First-principles data

Calculations on Ba6SSe3Te2 (space group C2/m) (-2.4% biaxial strain in the (100) plane, other dimensions held) with DFT-PBEsol yield an E_strained − E_unstrained of 15.33 meV/atom and a direction-averaged in-plane stress σip (positive for tension) of -2.875 GPa.

With DFT-PBEsol, we obtain for CdZn₂SeTe₂ (space group P3m1) (uniaxially strained by -0.75% along [112̄0]) a cell volume per atom of 27.8 A^3/atom.

Calculations on GeMn₂F₆ (space group P3̄1m) with DFT-r2SCAN yield a net magnetization of 1.11 μB per atom.

With DFT-PBEsol, we obtain for GaBN₂ (space group P4̄m2) (+2% [110] uniaxial strain, lateral dimensions fixed) an E_strained − E_unstrained of 4.074 meV/atom and a uniaxial stress σ (positive in tension) of 8.085 GPa.

With PET-OMat-S+D3(BJ) (machine-learned potential), we obtain for LiGaS₂ (space group I4̄2d) an E_form of -1.14 eV per atom.

With PBEsol+D3(BJ), we obtain for NaAgO₂ (space group Pmmm) a hole conductivity effective mass (directional harmonic mean) of 1.892 m_0.

With DFT-r2SCAN, we obtain for Zr₂TiV₆Mn₃ (space group Immm) a distance from vanadium to the furthest atom in its first coordination sphere of 3.178 Å.

With DFT-r2SCAN, we obtain for WGaP (space group C2) a lattice parameter along the a axis of 4.563 Å, a unit-cell parameter b of 8.869 Å, a lattice parameter c of 6.429 Å, a density of 10.91 g/cm3, a nearest-neighbor distance averaged over all atoms of 2.485 Å and a ∠(a, c) of the conventional cell of 92.88 deg.

Calculations on ZrIrSi (space group Pnma) with BLYP yield a mean density of states in a window of roughly ±0.4 eV centred on EF of 0.546 states/eV per atom.

With rVV10, we obtain for CO₂-III (external pressure of 4 GPa) (remark: without LO-TO splitting) an ω_max(Γ) of 2313 cm-1. As measured, CO2 (alpha-CO2 (cubic), Pa-3) has a highest zone-centre phonon of 2344 cm⁻¹ (film, 65 K, infrared transmission spectroscopy).

With rigid-ion Morse (force field), we obtain for MgAl₂O₄ spinel (ε_biax = -1.5% in the (110) plane) an E_strained − E_unstrained of 4.860 meV/atom and a direction-averaged in-plane stress σip (positive for tension) of -5.513 GPa.

With mBJ, we obtain for CaO₂ (space group C2/c) (remark: doubtful) a hole conductivity effective mass (directional harmonic mean) of 2.961 m_0.

Calculations on PrCuO₃ (space group R3̄c) with DFT-PBEsol yield a net magnetization of 0.30 μB per atom.

Calculations on thortveitite (Sc₂Si₂O₇) (space group C2/m) (external pressure of 10 GPa) with DFT-HSE06 yield a distance from silicon to the furthest atom in its first coordination sphere of 1.616 Å and a volumetric change of -5.225 %.

Calculations on CrPt₂Cd (space group P4/mmm) (uniaxially strained by -2.4% along [110]) with DFT-PBEsol yield a cell volume per atom of 15.0 A^3/atom.

Calculations on GeSi2O6 (space group C222) (+0.8% biaxial strain in the (001) plane) with DFT-r2SCAN (remark: doubtful) yield a hole conductivity effective mass (directional harmonic mean) of 2.801 m_0.